Computed values

We ran MACE-MPA-0 (machine-learned potential) on face-centered cubic Co (under biaxial strain of +0.5% in the (110) plane) and found that its strain energy per atom is 0.689 meV atom⁻¹ and its average in-plane normal stress (+ tensile, − compressive) is 2.007 GPa.

We ran PET-OMat-S (machine-learned potential) on GaAlSbBi [P3m1] (-0.75% biaxial strain in the (0001) plane) and found that its mean atomic volume is 31.5 Å3/atom.

We ran LDA on HoSb [Fm-3m] and found that its total magnetic moment per atom is 1.98 μB per atom.

When SiGe [Pmma, no. 51] (under biaxial strain of +0.5% in the (001) plane) is calculated with PBE, the theoretical direct gap Eg,dir is 0.594 eV.

As measured, unstrained WO3 (P21/c) has a smallest direct gap of 3.5 eV (direct optical gap, photoelectrochemical). We ran PBEsol on monoclinic WO3 [P21/c, no. 14] (under biaxial strain of -1.6% in the (001) plane) and found that its theoretical direct gap Eg,dir is 1.365 eV.

We ran PET-OMat-S (machine-learned potential) on PtCoGeSi [Pmn21, no. 31] and found that its formation energy from the elements is -0.44 eV per atom.

When NiAl3 [R-3m] (+1.5% uniaxial strain along [0001]) is calculated with PBE, the electronic DOS in a window of about ±0.2 eV centered on the Fermi energy is 0.340 states/eV per atom, the Fermi-surface average of vF is 6.604 10⁵ m/s, the strain energy per atom is 1.511 meV atom⁻¹ and the σ (uniaxial, tension positive) is 2.110 GPa.

When the yttrium aluminum nitride YAlN2 [P3m1, no. 156] is calculated with PET-OMAD-S (machine-learned potential), the C44 is 14.70 GPa, the isotropic Poisson ratio (VRH) is 0.401, the aggregate compressional wave velocity VP is 6.344 km/s, the transverse sound velocity vt of the polycrystalline aggregate is 2.579 km/s and the ΘD (elastic) is 360.3 K.

When GaBAsP [R3m, no. 160] (under uniaxial strain of +0.75% in the [1-100] direction) is calculated with LDA (remark: without LO-TO splitting), the highest-frequency Γ mode without LO–TO splitting is 726 cm⁻¹.

In experiments on unstrained Co2Al5 (P63/mmc), the volume is 13.67 Å³/atom (diffraction). We ran PET-OMAD-S (machine-learned potential) on Co2Al5 [P63/mmc] (-3% biaxial strain in the (0001) plane) and found that its mean atomic volume is 12.9 Å3/atom.

We ran r2SCAN+D3(BJ) on AlB5N5P [P3m1, no. 156] and found that its mean atomic volume is 10.2 Å3/atom.

We ran PBE on Mg4STe3 [P-4m2, no. 115] (under biaxial strain of +0.75% in the (001) plane) and found that its lowest zone-centre optic mode frequency (negative when imaginary) is 46.62 cm⁻¹.

Measurements on CdGa2S4 (I-4) find a smallest direct gap of 3.25 eV (thiogallate, 300 K, forbidden transition, optical). When defect chalcopyrite CdGa2S4 [I-4] is calculated with HSE06@PBE, the theoretical direct gap Eg,dir is 3.050 eV.

When hexagonal close-packed Y is calculated with PBEsol (remark: without LO-TO splitting), the highest-frequency Γ mode without LO–TO splitting is 157 cm⁻¹.

When GeZrO4 [R-3m] is calculated with r2SCAN, the reciprocal of the direction-averaged inverse hole effective mass is 0.952 m_0.

When In3AlSb2As2 [R3m, no. 160] is calculated with PET-MAD-S 1.6 (machine-learned potential), the mean atomic volume is 30.1 Å3/atom.

When the tantalum tungsten carbide Ta3WC4 [P2/m, no. 10] is calculated with r2SCAN, the electronic DOS in a window of about ±0.4 eV centered on the Fermi energy is 0.325 states/eV per atom and the E − E(C2/m order, 46% unlike pairs) is 9.233 meV atom⁻¹.

We ran PET-MAD-S 1.6 (machine-learned potential) on ZrSi2O6 [C2, no. 5] and found that its mean atomic volume is 15.6 Å3/atom.

We ran PET-OMat-S+D3(BJ) (machine-learned potential) on the mercury zinc sulfide HgZnS2 [P3m1, no. 156] (under biaxial strain of -1.2% in the (0001) plane) and found that its mean atomic volume is 22.1 Å3/atom.

When unstrained BiCuSeO (P4/nmm) is measured, a = 3.921, c = 8.913 Å (298 K) and the density is 8.9 g/cm³ (298 K, theoretical density from cell). When BiCuSeO [P4/nmm, no. 129] (under uniaxial strain of +0.8% in the [100] direction) is calculated with PBE, the c-axis length is 9.048 Å, the density ρ is 8.598 g/cc, the mean nearest-neighbour (NN) spacing is 2.434 Å, the shortest Se–neighbor distance in the first coordination shell is 2.522 Å and the first-shell Se bond distance (max.) is 2.529 Å.

We ran LDA on LiSbO2 [P3m1, no. 156] (pressure: 2 GPa) (remark: doubtful) and found that its theoretical band gap is 0.31 eV.

When SnSi2O6 [C2] is calculated with AM05, the mean atomic volume is 13.6 Å3/atom.

We ran PBEsol on Au9InSn2 intermetallic [P2, no. 3] and found that its formation energy from the elements is -0.07 eV per atom.

We ran PBE on the potassium copper bismuth bromide K2CuBiBr6 [Fm-3m, no. 225] and found that its mean atomic volume is 33.8 Å3/atom.